Compound  Space group  System  Method  Atomic volume [Å³/atom]  experimental value
BaIrPdO6  P312  -1.6% biaxial strain in the (0001) plane  MS1  15.1  -
LaY₃In₄S₁₂  Pm  -  r²SCAN  22.5  -
Rh5Al3  Cmmm  -  PET-OMat-S (machine-learned potential)  13.8  -
ReVS₃Se  P3m1  -  rVV10  18.1  -
AuGaSeS  C2  -  rVV10  25.7  -
SO₂  P2₁  external pressure of 3 GPa  rVV10  14.8  SO2 (Aea2) at ambient pressure: volume 18.45 Å³/atom (143 K, diffraction)
MgIn₂SnAs₄  I4̄2m  (001) plane strained biaxially by +0.5%  LDA  27.3  -
Ga₃NAs₂  P3m1  -  PET-OMat-S (machine-learned potential)  19.6  -